DFT results

triclinic NbCsI5Cl (P1, no. 1), in the unit cell of RbNbI5Cl by GGA-PBEsol (remark: doubtful) => hole conductivity effective mass (directional harmonic mean) 0.580 m0
cubic perovskite TiSrO3, applied [001]–[110] shear of +4.5% by OFR2 => hole conductivity effective mass (directional harmonic mean) 1.164 m0, median optical excitation energy 5.633 eV, energy difference ΔE with respect to the unstrained lattice 8.745 meV atom⁻¹, shear stress τ 5.253 GPa
InAl2GaP3Sb (Imm2) by r2SCAN meta-GGA => hole conductivity effective mass (directional harmonic mean) 0.238 m0, relative energy vs. Pm ordering -1.686 meV atom⁻¹
tetragonal In3CuP2Te2 (P-4m2, no. 115) by r2SCAN meta-GGA (remark: doubtful: the gap is so narrow that the bands may be inverted) => hole conductivity effective mass (directional harmonic mean) 0.117 m0
tetragonal AlY6N7 (I4/mmm, no. 139) by r2SCAN meta-GGA => hole conductivity effective mass (directional harmonic mean) 0.420 m0
tetragonal Y2SrH8 (P4/mmm, no. 123) by mBEEF => hole conductivity effective mass (directional harmonic mean) 0.321 m0
rhombohedral Zn5Pb2S7 (R3m, no. 160) by r2SCAN meta-GGA => hole conductivity effective mass (directional harmonic mean) 0.556 m0
triclinic Al4Se4BrClI2 (P1, no. 1), in the unit cell of Al4Te4BrClI2 by HSE06+D3 (remark: doubtful) => hole conductivity effective mass (directional harmonic mean) 1.061 m0
rhombohedral PbB2ZrO6 (R-3, no. 148) by TASK => hole conductivity effective mass (directional harmonic mean) 3.130 m0
Na2Se (Pn-3m) by HSE06 hybrid DFT (remark: doubtful) => hole conductivity effective mass (directional harmonic mean) 1.311 m0
cubic ZnCd3Se4 (P-43m, no. 215), in the unit cell of Cd3ZnS4 by PBEsol+D3 => hole conductivity effective mass (directional harmonic mean) 0.191 m0
3R-MoS2 (R3m), +4.5% shear strain between [1-100] and [0001] by v2-sregTM => hole conductivity effective mass (directional harmonic mean) 0.789 m0 [measured: unstrained MoS2 (2H, P63/mmc): hole mass 0.8 m_e (in the basal plane, 20 K, ARPES)]
Cu2ZnCdGa2S6 (P1), -2.4% biaxial strain in the (001) plane by GGA-PBEsol => hole conductivity effective mass (directional harmonic mean) 0.329 m0, energy difference ΔE with respect to the unstrained lattice 11.15 meV atom⁻¹, mean in-plane normal stress in the tension-positive convention -3.895 GPa
B-Ta2O5 (C2/c), -1% biaxial strain in the (100) plane by r2SCAN meta-GGA => hole conductivity effective mass (directional harmonic mean) 3.795 m0, energy difference ΔE with respect to the unstrained lattice 2.555 meV atom⁻¹, mean in-plane normal stress in the tension-positive convention -3.058 GPa
β-V2O5, -1% biaxial strain parallel to (001) by vdW-DF-C09 (remark: doubtful) => hole conductivity effective mass (directional harmonic mean) 2.486 m0
tetragonal HfMnCu2S4 (I-42m, no. 121), -1% biaxial strain parallel to (010) by r2SCAN meta-GGA => hole conductivity effective mass (directional harmonic mean) 1.416 m0, largest on-site spin moment 4.265 μB, energy difference ΔE with respect to the unstrained lattice 1.359 meV atom⁻¹, mean in-plane normal stress in the tension-positive convention -1.078 GPa
monoclinic AlGaN2 (Cm, no. 8), -0.75% biaxial strain parallel to (100) by AM05 => hole conductivity effective mass (directional harmonic mean) 0.638 m0
tetragonal La2OS2 (P4/nmm, no. 129) by r²SCAN+D3(BJ) => hole conductivity effective mass (directional harmonic mean) 1.190 m0
monoclinic C5FeO5 (C2/c, no. 15), at p = 3 GPa by rVV10 (remark: doubtful) => hole conductivity effective mass (directional harmonic mean) 5.102 m0
monoclinic SnLi2GeS4 (Cm, no. 8), -1.5% biaxial strain parallel to (100) by LAK (remark: doubtful) => hole conductivity effective mass (directional harmonic mean) 0.696 m0
rhombohedral Sn2Pb5Se2Te5 (R3m, no. 160) by r2SCAN meta-GGA => hole conductivity effective mass (directional harmonic mean) 0.121 m0
tetragonal MnCs3O4 (I-42m, no. 121) by r2SCAN meta-GGA (remark: doubtful) => hole conductivity effective mass (directional harmonic mean) 3.566 m0
triclinic MnC18N5H16O4 (P-1, no. 2), +3% [001] uniaxial strain by r²SCAN+rVV10 (remark: doubtful) => hole conductivity effective mass (directional harmonic mean) 1.426 m0
orthorhombic NbSc2SbO8 (Cmmm, no. 65) by GGA-PBEsol => hole conductivity effective mass (directional harmonic mean) 1.880 m0, Hill-averaged shear modulus GH 91.41 GPa, Young's modulus (Voigt–Reuss–Hill average) 236.8 GPa, ν_VRH 0.295, polycrystalline P-wave velocity 7.892 km/s
triclinic C24H15F6O8BiS8 (P-1, no. 2) by DFT-LDA => hole conductivity effective mass (directional harmonic mean) 1.727 m0
hexagonal GaInS3 (P61, no. 169), ε_biax = +2% in the (0001) plane, all other strains zero by GGA-PBEsol => hole conductivity effective mass (directional harmonic mean) 1.773 m0, energy difference ΔE with respect to the unstrained lattice 2.931 meV atom⁻¹, mean in-plane normal stress in the tension-positive convention 1.159 GPa
orthorhombic CIN (Pmmn, no. 59) by rev-vdW-DF2 => hole conductivity effective mass (directional harmonic mean) 1.101 m0
monoclinic TaCsAs2O8 (C2/m, no. 12), ε_biax = +1% in the (010) plane, all other strains zero by r2SCAN meta-GGA (remark: doubtful) => hole conductivity effective mass (directional harmonic mean) 4.289 m0
hexagonal SnC (P63mc, no. 186), +1.6% [11-20] uniaxial strain by GGA-PBEsol => hole conductivity effective mass (directional harmonic mean) 0.209 m0, energy difference ΔE with respect to the unstrained lattice 2.715 meV atom⁻¹, σ (uniaxial, tension positive) 3.613 GPa
orthorhombic Ti2HfSiO8 (Immm, no. 71) by GGA-PBEsol => hole conductivity effective mass (directional harmonic mean) 1.774 m0
orthorhombic ZnGeN2 (Pna21), -1% uniaxial strain along [001] by GGA-PBEsol => hole conductivity effective mass (directional harmonic mean) 0.567 m0, energy difference ΔE with respect to the unstrained lattice 1.231 meV atom⁻¹, σ (uniaxial, tension positive) -3.326 GPa
Sn3Br4I2 (P-3m1), +2% biaxial strain in the (0001) plane by r2SCAN meta-GGA => hole conductivity effective mass (directional harmonic mean) 1.159 m0